First-principles data

1. KCeCo2O6 (space group P4/mmm): MACE-MPA-0 (machine-learned potential) bulk modulus 142 GPa
2. rhombohedral zinc germanium nitride (space group R3m): PET-OMAD-S (machine-learned potential) bulk modulus 158 GPa
3. Ti (space group Fm-3m): revPBE bulk modulus 105 GPa; vs measured: Ti (α (hcp), P63/mmc): bulk modulus = 108.4 GPa (293 K)
4. tetragonal copper gallium sulfide (space group P4/mmm): PBE+D3(BJ) bulk modulus 103 GPa; vs measured: CuGaS2 (chalcopyrite, I-42d): bulk modulus = 94 GPa
5. trigonal InGaSb2 (space group P3m1): BLYP+D3 bulk modulus 40 GPa
6. cubic cadmium oxide (space group Fm-3m), at the lattice parameters of CaO: PET-MAD-S 1.6 (machine-learned potential) bulk modulus 112 GPa; vs measured: CdO (Fm-3m): bulk modulus = 147 GPa (powder, high-pressure X-ray diffraction)
7. In4BAsSb4 (space group R3m): PET-OMAD-S (machine-learned potential) bulk modulus 49 GPa
8. orthorhombic HfWSiC (space group Pmmm): PET-OMAD-S (machine-learned potential) bulk modulus 194 GPa
9. monoclinic SnGeS2Se2 (space group Pm): PBE+D3(BJ) bulk modulus 37 GPa
10. orthorhombic Ta2Ru3Al3 (space group Pmmm): PET-OMat-S (machine-learned potential) bulk modulus 190 GPa
11. orthorhombic Co2IrAg (space group Pmm2): MACE-MPA-0 (machine-learned potential) bulk modulus 149 GPa
12. orthorhombic tin selenide (space group Pnma): rVV10 bulk modulus 29 GPa; vs measured: bulk modulus = 31 GPa (isothermal)
13. trigonal Al3PAsSb (space group P3m1): r²SCAN bulk modulus 71 GPa
14. monoclinic MoCrSb4 (space group P2/m): PET-OMat-S (machine-learned potential) bulk modulus 53 GPa
15. cubic K2AgAlCl6 (space group Fm-3m): PET-OMAD-S (machine-learned potential) bulk modulus 34 GPa
16. cubic ErReNi4 (space group F-43m): PET-OMat-S (machine-learned potential) bulk modulus 161 GPa
17. diamond cubic silicon: CHGNet 0.3.0 (machine-learned potential) bulk modulus 70 GPa; vs measured: bulk modulus = 97.9 GPa (diamond anvil XRD)
18. orthorhombic MnCoNi2 (space group Pmm2): MEAM (force field) bulk modulus 181 GPa
19. cristobalite-type germanium dioxide (space group P4_12_12): r²SCAN bulk modulus 21 GPa; vs measured: GeO2 (rutile structure, P42/mnm): bulk modulus = 257.6 GPa (298 K, adiabatic)
20. triclinic Mo6PbSe4S4 (space group P-1): GFN1-xTB (tight binding) bulk modulus 66 GPa
21. tetragonal titanium dioxide (space group P4_2/mnm), at the lattice parameters of ZrO2: GGA-PBEsol bulk modulus 50 GPa; vs measured: unstrained TiO2 (phase not stated): bulk modulus = 215 GPa
22. L21 Co2MnSi: GGA-PBEsol bulk modulus 245 GPa
23. cubic Mg7Mn (space group Fm-3m): GGA-PBE (remark: not the ground state) bulk modulus 38 GPa
24. HgCd2S2Se (space group P3m1): GGA-PBEsol bulk modulus 58 GPa
25. γ-silicon nitride: LDA bulk modulus 305 GPa; vs measured: bulk modulus = 308 GPa (γ)
26. hexagonal potassium antimonide (space group P6_3/mmc): LDA bulk modulus 17 GPa
27. trigonal Al3PAs2 (space group P3m1): PBE+D3(BJ) bulk modulus 78 GPa
28. cubic yttrium phosphide (space group Fm-3m): GGA-PBE bulk modulus 86 GPa
29. trigonal In2ScAlO4 (space group P-3m1): SevenNet-0 (machine-learned potential) bulk modulus 96 GPa
30. tetragonal Sc2BAlN4 (space group P4/mmm): PET-OMAD-S (machine-learned potential) bulk modulus 193 GPa
31. hexagonal BaBi2 (space group P6/mmm): PET-MAD-S 1.6 (machine-learned potential) bulk modulus 28 GPa
32. rhombohedral Zn2SeTe (space group R3m): GGA-PBE bulk modulus 49 GPa